Simulation summary

PBE predicts that Sr2MgOsO6 (Fm-3m) has a net spin moment of 0.20 μ_B/atom. HSE06@PBE predicts that Pb6W2O10Br3Cl (Amm2) (+1% uniaxial strain along [001]) has a calculated bandgap of 3.60 eV. LDA (VWN) gives TiPtS4 (P2/m) a calculated E_g (direct) of 0.399 eV. PBE predicts that a free-standing 2D crystal of scandium(III) selenide has an E_vac − E_CBM of 4.51 eV. GFN1-xTB (tight binding) gives ordered GaP0.5As0.5 (P-4m2) a mean atomic volume of 23.2 A^3/atom. PET-OMat-S (machine-learned potential) gives LiAlSn2P4 (I-4) a softest optical mode frequency at q = 0 (negative if unstable) of 86.84 cm^-1. MACE-MPA-0 (machine-learned potential) predicts that Al6N5P (Cm) has a softest optical mode frequency at q = 0 (negative if unstable) of 141.7 cm^-1. PET-OMAD-S (machine-learned potential) predicts that a free-standing 2D crystal of nickel phosphorus trisulfide (biaxial in-plane strain ε = +3%) has a softest optical mode frequency at q = 0 (negative if unstable) of 58.30 cm^-1. PBEsol predicts that Ag2Al2SeS3 (C2) (+3% (001) biaxial strain, out-of-plane dimension fixed) has an average nearest-neighbor distance of 2.382 Å, a shortest Ag nearest-neighbour distance of 2.559 Å and a d_max from Ag to its first coordination shell of 2.673 Å. WC gives ordered PbS0.5Se0.5 (P4/mmm) (+1% axial strain in the [001] direction) a mean atomic volume of 27.8 A^3/atom. r2SCAN predicts that Au4SnSb (R3) (under 2 GPa) has a mean atomic volume of 20.4 A^3/atom. PBE gives ZrTi2N3 (Immm) (+1% biaxial strain in the (010) plane) a mean atomic volume of 10.7 A^3/atom. GFN1-xTB (tight binding) gives zinc-blende InAs (F-43m) (+6.75% shear strain between [001] and [110]) an energy relative to the unstrained structure of 7.530 meV atom⁻¹ and a shear stress τ of 1.295 GPa. r2SCAN gives cubic strontium hafnate (Pm-3m) a total-energy difference E − E_I4/mcm of 26.20 meV atom⁻¹. optB86b-vdW gives a free-standing 2D crystal of tantalum diselenide a work function of 4.81 eV. PBEsol gives zirconium nitride (P6_3/mmc) (+1.5% (0001) biaxial strain) (remark: doubtful) an average Fermi velocity of 4.632 10⁵ m/s. PBE predicts that high-temperature clinoenstatite (magnesium metasilicate) (with the lattice vectors of MgGeO3) has a calculated bandgap of 3.98 eV. Experimentally, unstrained MgSiO3 (enstatite, Pbca) has a band gap of 8.8 eV (300 K, normal-incidence specular reflectance). HSE03 predicts that CuPt-ordered GaAlAs2 (R3m) (-0.75% uniaxial strain along [0001]) has a calculated E_g (direct) of 1.643 eV. PET-OMAD-S (machine-learned potential) predicts that HfTi3Si3Ge (Pm) has a mean atomic volume of 15.4 A^3/atom. r2SCAN predicts that RbAuSe (Cmcm) (+1.6% (100) biaxial strain) has a hole effective mass (harmonic mean over directions) of 0.817 m_e. PBEsol predicts that face-centered cubic palladium has a C44 of 77.13 GPa. Experimentally, it has a C44 of 72 GPa (fcc, 300 K). HSE06@PBE predicts that RbInZr2O6 (I-42m) has a calculated E_g (direct) of 3.129 eV. LDA gives Na4HgP2 (R-3m) a hole effective mass (harmonic mean over directions) of 0.704 m_e. PBE+D3 gives CsCl-type LiHg (Pm-3m) a C44 of 27.00 GPa, a Hill-averaged Poisson ratio of 0.275, a longitudinal wave velocity of the polycrystalline aggregate of 2.381 km s⁻¹, a transverse elastic wave velocity in the polycrystal of 1.328 km s⁻¹ and a Debye characteristic temperature from elastic data of 169.0 K. vdW-DF-cx predicts that BaMnGe (P4/nmm) (-0.8% (001) biaxial strain) has a net spin moment of 0.00 μ_B/atom. AM05 predicts that KCaZrNbO6 (F-43m) has a softest optical mode frequency at q = 0 (negative if unstable) of -182.0 cm^-1. PBE+D3(BJ) predicts that Ga4Se3S (P3m1) has a cell length a of 3.737 Å, a lattice constant c of 15.73 Å, a ρ of 4.780 g/cm³, an average nearest-neighbor distance of 2.444 Å, a shortest Ga nearest-neighbour distance of 2.394 Å and a d_max from Ga to its first coordination shell of 2.472 Å. PBE gives NiPt (R-3m) (+3% shear strain between [0001] and [11-20]) a D(E) averaged from about 0.2 eV below to about 0.2 eV above E_F of 1.469 states/eV per atom, an average Fermi velocity of 3.261 10⁵ m/s, a spin polarization around the Fermi energy of -66.52 %, a highest spin magnetic moment among all atomic sites of 0.822 μB, an energy relative to the unstrained structure of 3.191 meV atom⁻¹ and a shear stress τ of 2.523 GPa. Experiment gives unstrained Ni0.5Pt0.5 (alloy, Fm-3m) an ordered moment of 0.28 μB (for Ni, magnetic diffuse neutron scattering). LDA gives MnFe4Co3 (Pm) a net spin moment of 2.06 μ_B/atom. PET-OMAD-S+D3(BJ) (machine-learned potential) predicts that GaAl2As3 (P3m1) (-1.6% axial strain in the [1-100] direction) has a mean atomic volume of 22.0 A^3/atom. PBEsol predicts that ordered Sn0.5Ge0.5 (Imm2) has a D(E) averaged from about 0.2 eV below to about 0.2 eV above E_F of 0.095 states/eV per atom. PBE predicts that ordered InP0.75Sb0.25 (Amm2) (ε = +2.4% along [010], all other strain components zero) has an average nearest-neighbor distance of 2.639 Å, a shortest P nearest-neighbour distance of 2.598 Å and a d_max from P to its first coordination shell of 2.699 Å.